crystal; space group; case; method; result; lab value
NaNbO₃ (sodium niobate); #161; -; AM05; volume 12.1 Å3/atom; volume = 11.93 Å³/atom (84 K, diffraction)
(110) anatase titanium dioxide surface; #141; 4.0 Å film; LDA+U; electron affinity (EA) 3.85 eV; TiO2 (anatase, I41/amd): electron affinity = 3.9 eV
HfSnS4; Imma; (110) surface, 7.7 Å film; DFT-PBEsol; "average distance from each atom to its closest neighbor 2.441 Å; film thickness (nucleus to nucleus) 5.896 Å; separation of the closest pair of atoms 2.400 Å"; -
corundum (alumina); -; -; MACE-MPA-0 (machine-learned potential); E_f -3.17 eV atom⁻¹; formation enthalpy = -1669.8 kJ/mol (α, 298 K)
Ge₇C; #8; -; DFT (LDA); E_f 0.29 eV atom⁻¹; -
(110) chalcopyrite copper indium sulfide surface; -; 3.9 Å film; SevenNet-l3i5+D3(BJ) (machine-learned potential); surface energy per unit area 0.57 J m⁻²; -
(010) InGaN₂ surface; #8; 5.0 Å film; DFT (LDA); electron affinity (EA) 5.09 eV; -
TiSiO₄ (titanium orthosilicate); #65; substitutional Nb on the Ti site (NbTi), 1 in 4; MACE-MPA-0 (machine-learned potential); energy of substitution 1.55 eV; -